Computed values

HSE06+D3 predicts that Ga2TeSe (Pmma) has a calculated band gap of 1.07 eV. In the lab, GaTe0.5Se0.5 (alloy, monoclinic, C2/m) shows a band gap of 1.8 eV (nanostructure, photoluminescence). r²SCAN gives CsZnAmS3 (Cmcm) a density of 5.20 g/cm³, an energy above competing phases of -15 meV/atom and a cohesive energy of 3.80 eV/atom. r²SCAN gives Ni2Zn3Ge (Fd-3m) a formation energy of -0.21 eV per atom. r²SCAN predicts that OsWB₄ (Pmmn, No. 59) has a net magnetic moment of 0.00 μB per atom.